DFT results

triclinic MoMnF$_5$ (P1) / r2SCAN+U / volume per atom 14.7 Å³/atom
orthorhombic AuCuSeO$_4$ (Imma) / r2SCAN+rVV10 / net magnetization 0.00 μB/atom
trigonal SnCuP (P$\bar{3}$m1) / r2SCAN+rVV10 / volume per atom 18.2 Å³/atom
tetragonal In$_5$CuSr (I4mm) / r²SCAN / density 6.74 g/cm³ / energy relative to competing phases 13 meV/atom
PbCdO2(OH)2 (P21/c) / r2SCAN+rVV10 / net magnetization 0.00 μB/atom
trigonal Mg$_6$As (P$\bar{3}$) / r²SCAN / density 2.25 g/cm³ / energy relative to competing phases 92 meV/atom / cohesive energy per atom 2.07 eV per atom / N(E$_F$) 0.33 per eV per atom
tetragonal ReTaLaO$_6$ (P$\bar{4}$n2) / HSE06 / computed bandgap energy 1.78 eV
Ga2HfO5 (P2/m) / r²SCAN / formation enthalpy -2.69 eV per atom
monoclinic TlCd$_5$O$_7$H$_6$F$_5$ (Pm) / evGW0 / computed bandgap energy 3.39 eV
tetragonal RuGaSr$_2$O$_6$ (I4/m) / HSE06 / computed bandgap energy 2.28 eV
monoclinic V$_3$CaO$_8$ (C2/m) / HSE06 / computed bandgap energy 2.45 eV
tetragonal NbO$_2$F (I$\bar{4}$) / r²SCAN / density 4.00 g/cm³ / cohesive energy per atom 6.31 eV per atom; vs measured: NbO2F (cubic, Pm-3m): density 4 g/cm³ (298 K)
CuTiSbS4 (Imma) / r2SCAN+rVV10 / formation enthalpy -0.83 eV per atom
AlF3 (P6322) / r²SCAN / bulk modulus B 104 GPa; vs measured: AlF3 (R-3c): bulk modulus 53.06 GPa (powder, 295 K, diamond-anvil X-ray diffraction)
monoclinic BaTe$_2$O$_7$ (C2/c) / a fit to the RPA's screening (on r2SCAN's bands) / inverse screening length μ 1.41 Å⁻¹
Sr2MgAlN3 (P21/c) / r²SCAN / computed bandgap energy 2.43 eV
monoclinic MoNbAs$_2$(101) surface (P2$_1$/m) / r²SCAN / work function Φ 4.71 eV
tetragonal MoSbO$_4$ (P$\bar{4}$2$_1$m) / r2SCAN+U (remark: not an altermagnet) / transport spin polarization for the optimal current direction 0.00 % / largest altermagnetic splitting between spin-up and spin-down bands 0.00 eV / average altermagnetic spin splitting 0.000 eV
orthorhombic PdVGe (Pnma) / r²SCAN / formation enthalpy -0.42 eV per atom
La3Zr5Ta2 (P2/m) / r²SCAN / formation enthalpy 0.22 eV per atom
Co13Ni10B6 (Fm-3m) / PBEsol / volume per atom 9.4 Å³/atom
orthorhombic Ge$_2$TcO$_6$ (Pbcn) / r²SCAN / shear modulus μ 120 GPa / Young's modulus 311 GPa
orthorhombic SnInLiP$_2$S (Pca2$_1$) / r²SCAN / shear modulus μ 24 GPa / Young's modulus 60 GPa
monoclinic VNbAsP(001) surface (P2$_1$/m) / r²SCAN / work function Φ 4.96 eV